Benchmark for SmBi2O4Cl (P4/mmm)

Lattice constant c
- measured: 8.95 Å (diffraction)
- calculated, PBEsol: 8.91 Å

Volume
- measured: 16.90 Å³/atom (diffraction)
- calculated, HSE06: 17.11 Å³/atom
- calculated, SevenNet-l3i5 (machine-learned potential): 17.71 Å³/atom
- calculated, r2SCAN: 17.19 Å³/atom
- calculated, PBE: 17.74 Å³/atom
- calculated, PBEsol: 16.7 Å³/atom
- calculated, PET-OMat-S (machine-learned potential): 17.71 Å³/atom
- calculated, SOGGA: 16.49 Å³/atom
- calculated, r2SCAN+rVV10: 16.93 Å³/atom

Lattice constant a
- measured: 3.887 Å (diffraction)
- calculated, PBEsol: 3.872 Å